Compound, Symmetry, Case, Method, Remark, Result, measured
MgZn5SSe5, Cm, "Li substituting for Zn (site 1 of 5), 1 in 15", PET-OMat-S+D3(BJ) (machine-learned potential), -, substitution energy -0.44 eV, -
tetragonal Au5AgSi, P4/mmm, "neutral silver self-interstitial (Ag_i), 28-atom supercell, elemental reference states", LAK, doubtful: it includes the strain energy of another functional's geometry, formation energy 1.93 eV, -
hexagonal Y6RhIn2, P-62m, "neutral antisite yttrium on the indium sublattice (YIn), 27-atom supercell", r2SCAN+rVV10, -, density of states within about 0.4 eV of the Fermi level 1.205 states/eV per atom, -
Rh4NiZn, -, "slab model of the (100) surface, thickness t ≈ 13 Å (ordered-cell indices), Co substitution at the outermost Ni sites", HSE06, -, calculated band gap 0.00 eV, -
cubic Nb3Co, Pm-3n, "neutral antisite niobium on the cobalt sublattice (NbCo), 32-atom supercell", r2SCAN+SOC, -, density of states within about 0.4 eV of the Fermi level 0.917 states/eV per atom, -
orthorhombic CuGaO2, Cmcm, -, PBEsol, -, volume 10.9 Å³/atom, CuGaO2 (R-3m): volume 11.32 Å³/atom (diffraction)
orthorhombic V3C, Cmcm, -, optPBE-vdW, doubtful: it includes the strain energy of another functional's geometry, formation energy -0.37 eV/atom, -
Pb4CdS5, Immm, "(100) surface, 8.2 Å film", r2SCAN, "doubtful: the cells may differ in a second way, such as a distortion that only some of them made, so their differences needn't come from the stated change", surface energy 0.34 J/m2, -
monoclinic HfZrSe2Te2, Pm, "2D slab, 1L", r2SCAN+D3(BJ), -, mean distance to the nearest neighbour 2.743 Å; height between the outermost atoms 3.308 Å; lattice constant a 3.889 Å; lattice constant b 6.729 Å, -
Sc4CN, C2/m, -, r2SCAN, -, volume 16.7 Å³/atom, -
monoclinic Au5Ag4In6, Cm, "silver-site lead (PbAg) (site 3 of 4), 1 out of 12", HSEsol, -, density of states within about 0.4 eV of the Fermi level 0.303 states/eV per atom, -
Ca2HgBr6, C2/m, "sheet, 1 layer", r2SCAN+D3(BJ), -, mean distance to the nearest neighbour 2.865 Å; height between the outermost atoms 3.250 Å; lattice constant a 4.164 Å; lattice constant b 21.48 Å, -
orthorhombic Sn2Si2CGe3, Cmm2, "carbon-site phosphorus (PC) (next to 4 Sn), 25% P substitution", r2SCAN, -, density of states within about 0.4 eV of the Fermi level 0.103 states/eV per atom, -
trigonal HfNiAuAl, P-3m1, "(10-10) surface plane, 7.3 Å thin film", WC, -, work function 3.91 eV, -
tetragonal HfZrAu2Ge4, P4mm, "germanium-site gallium (GaGe) (next to 4 Au and 4 Hf), 1 out of 16", PBEsol, -, density of states within about 0.4 eV of the Fermi level 0.438 states/eV per atom, -
rhombohedral MgCdSeTe, R3m, -, PET-MAD-S 1.6 (machine-learned potential), -, formation energy -0.97 eV/atom, -
orthorhombic Hf5ZrC3N3, Amm2, "neutral carbon vacancy (VC) (next to 6 Hf), 24-atom supercell", r2SCAN, -, density of states within about 0.4 eV of the Fermi level 0.253 states/eV per atom, -
La2Ni2FeRuAl4, P-4m2, -, PBEsol, -, volume 17.6 Å³/atom, -
BaPd2Al, Pmmn, "(100) surface, 4.3 Å film", PBEsol, -, density of states within about 0.2 eV of the Fermi level 0.271 states/eV per atom, -
tetragonal CaRhSi, P4/nmm, -, PBEsol, -, lattice constant a 4.075 Å; lattice constant c 6.910 Å; density 4.950 g/cm³; mean distance to the nearest neighbour 2.623 Å; shortest distance between two atoms 2.405 Å, -
monoclinic TiV2MoSi2, Pm, -, PBEsol+DMFT, -, largest lasting moment of a d shell in the paramagnet 0.301 μB; largest instantaneous moment of a d shell 1.888 μB; mass enhancement of the quasiparticles 1.218, -
tetragonal AuAg15In4, P4/mmm, "indium-site silicon (SiIn) (site 2 of 2), 1 out of 8", r2SCAN+D3(BJ)-ATM+SOC, doubtful: it includes the strain energy of another functional's geometry, substitution energy 1.16 eV, -
triclinic CaAsSe3, P1, "arsenic-site carbon (CAs) (site 1 of 2), 1 out of 6", vdW-DF2, -, net spin moment of the cell 1 μB; largest spin moment on one atom 0.202 μB, -
tetragonal CoPd3Zn4, P4/mmm, -, r2SCAN, -, volume 13.3 Å³/atom, -
tetragonal Cs3Au2Br, P4/mmm, "(110) surface plane, 8.9 Å thin film", r2SCAN, -, ionization potential 4.19 eV, -
cubic NbRhCu4, F-43m, "rhodium-site iron (FeRh), 1 out of 4", OFR2, -, substitution energy 1.48 eV, -
Ba2MgZn3Si4, P-4m2, "Li substituting for Zn (4-fold site), 1 in 12", SG4, doubtful: it includes the strain energy of another functional's geometry, substitution energy 0.27 eV, -
cubic TiIr2, Fd-3m, -, MACE-MPA-0 (machine-learned potential), -, volume 16.0 Å³/atom, -
orthorhombic NiB, Cmcm, -, SevenNet-l3i5 (machine-learned potential), -, volume 8.0 Å³/atom, volume 8.02 Å³/atom (diffraction)
trigonal Pb6STe5, P-3m1, "lead-site bismuth (BiPb) (site 2 of 3), 1 out of 24", r2SCAN, -, lattice constant a 4.556 Å; lattice constant c 22.28 Å; mean distance from the doped site to its 6 nearest neighbours 3.180 Å; change in volume per atom 0.003 %, -
Ni, Fm-3m, "In substituting for Ni, 1 in 27", PET-OMat-S (machine-learned potential), -, substitution energy 0.38 eV, -
hexagonal Pt3In2, P63/mmc, "platinum-site nickel (NiPt), 1 out of 24", LDA, -, density of states within about 0.4 eV of the Fermi level 0.244 states/eV per atom, -